DFT results

SCAN+rVV10 predicts that BaCa₂Ag₂Ga₂ (No. 166) (constrained to the BaCa₂Zn₂Ga₂ lattice) has a density of states within about 0.2 eV of the Fermi level of 0.821 states/eV per atom. HSE06 predicts that S (Pm-3m) has a density of states within about 0.2 eV of the Fermi level of 0.382 states/eV per atom. rMS-RPBEl predicts that Lu₂FeO₄ (No. 139) (remark: doubtful: the cells may be in different spin or electronic states, so their differences needn't come from the stated change) has a density of states within about 0.2 eV of the Fermi level of 0.282 states/eV per atom and a spin polarisation near the Fermi level of -68.28 %. PBEsol predicts that Fe₃CoNi₄ (No. 12) (constrained to the Fe₃CoPd₄ lattice) (remark: doubtful) has a density of states within about 0.2 eV of the Fermi level of 0.912 states/eV per atom and a spin polarisation near the Fermi level of -62.33 %. HSE06 gives Sc₄CdCu₂Zn (No. 166) (under biaxial strain of +0.75% in the (0001) plane) a density of states within about 0.2 eV of the Fermi level of 0.572 states/eV per atom, an energy relative to the unstrained cell of 1.244 meV/atom and a mean in-plane stress, positive in tension of 1.330 GPa. mBEEF predicts that WMo₅N₃ (No. 156) has a density of states within about 0.2 eV of the Fermi level of 0.539 states/eV per atom. r2SCAN gives Co₄PtCu (No. 25) a density of states within about 0.2 eV of the Fermi level of 0.663 states/eV per atom, a spin polarisation near the Fermi level of -61.95 % and a largest spin moment on one atom of 2.097 μB. PBEsol predicts that Hf3TaC2N2 (R-3m) has a density of states within about 0.2 eV of the Fermi level of 0.273 states/eV per atom. BEEF-vdW gives Co₄PtFe (No. 25) a density of states within about 0.2 eV of the Fermi level of 0.999 states/eV per atom, a spin polarisation near the Fermi level of -70.28 % and a largest spin moment on one atom of 2.781 μB. r2SCAN gives Hf₅Zn₂Al (No. 139) (constrained to the Ti₅Zn₂Al lattice) a density of states within about 0.2 eV of the Fermi level of 0.681 states/eV per atom, a shear modulus (Hill average) of 77.25 GPa, a Young's modulus (Hill average) of 206.6 GPa, an elastic constant C11 of 281.4 GPa, an elastic constant C12 of 172.7 GPa and an elastic constant C13 of 182.4 GPa. optB86b-vdW gives Ru₂NiGeSi₂ (No. 123) a density of states within about 0.2 eV of the Fermi level of 0.371 states/eV per atom, a shear modulus (Hill average) of 73.90 GPa, a Young's modulus (Hill average) of 199.0 GPa, an elastic constant C11 of 342.1 GPa, an elastic constant C12 of 139.1 GPa and an elastic constant C13 of 152.6 GPa. PBEsol+SOC predicts that CoPt (No. 129) has a density of states within about 0.2 eV of the Fermi level of 1.016 states/eV per atom, a largest spin moment on one atom of 1.779 μB and a largest orbital moment on one atom, in size of 0.055 μB. As measured, CoPt (P4/mmm) has an ordered moment of 1.7 μB (for Co, on a powder).